We ran DFT (PBE) on Si$_{3}$N$_{4}$ (space group Fd$\bar{3}$m) (lattice parameters set to Ge$_{3}$N$_{4}$ values) (remark: without LO-TO splitting) and found that its maximum zone-center phonon frequency (no LO-TO splitting) is 706 cm-1. As measured, unstrained Si3N4 (P63/m) has a highest zone-centre phonon of 1047 cm⁻¹ (Raman).
We ran DFT (PBE) on CoNiTe2 (space group P-3m1) (-2% uniaxial strain along [0001]) (remark: without LO-TO splitting) and found that its maximum zone-center phonon frequency (no LO-TO splitting) is 228 cm-1.
We ran PBE+D3(BJ) on ZnHgI$_{4}$ (space group P$\bar{4}$m2) (remark: without LO-TO splitting) and found that its maximum zone-center phonon frequency (no LO-TO splitting) is 195 cm-1.
We ran r2SCAN meta-GGA on NbVN$_{2}$ (space group Pmm2) (+1.6% biaxial (001) strain at constant perpendicular cell length) (remark: without LO-TO splitting) and found that its maximum zone-center phonon frequency (no LO-TO splitting) is 609 cm-1.
When In$_{3}$Al$_{2}$P$_{2}$As$_{3}$ (space group R3m) is calculated with GFN1-xTB (tight binding) (remark: without LO-TO splitting), the maximum zone-center phonon frequency (no LO-TO splitting) is 394 cm-1.
When Co2Si (space group Fm-3m) is calculated with DFT (PBE) (remark: without LO-TO splitting), the maximum zone-center phonon frequency (no LO-TO splitting) is 414 cm-1.
We ran DFT-LDA on Zr2InN2 (space group I4/mmm) (at 2 GPa) (remark: without LO-TO splitting) and found that its maximum zone-center phonon frequency (no LO-TO splitting) is 601 cm-1.
We ran SevenNet-l3i5 (machine-learned potential) on Fe$_{2}$PBr (space group R3m) (remark: without LO-TO splitting) and found that its maximum zone-center phonon frequency (no LO-TO splitting) is 465 cm-1.
We ran DFT (PBE) on WMoN$_{2}$ (space group Pmm2) (biaxial ε$_{∥}$ = +3%, (001) plane) (remark: without LO-TO splitting) and found that its maximum zone-center phonon frequency (no LO-TO splitting) is 558 cm-1.
When FeCo$_{2}$Sn$_{3}$ (space group Cmmm) is calculated with MACE-MPA-0 (machine-learned potential) (remark: without LO-TO splitting), the maximum zone-center phonon frequency (no LO-TO splitting) is 233 cm-1.
When Sr$_{2}$CaMoO$_{6}$ (space group Fm$\bar{3}$m) (under an applied pressure of 4.5 GPa) is calculated with DFT (PBE) (remark: without LO-TO splitting), the maximum zone-center phonon frequency (no LO-TO splitting) is 850 cm-1.
We ran DFT-LDA on InLiO (space group P4/mmm) (at 5 GPa) (remark: without LO-TO splitting) and found that its maximum zone-center phonon frequency (no LO-TO splitting) is 396 cm-1.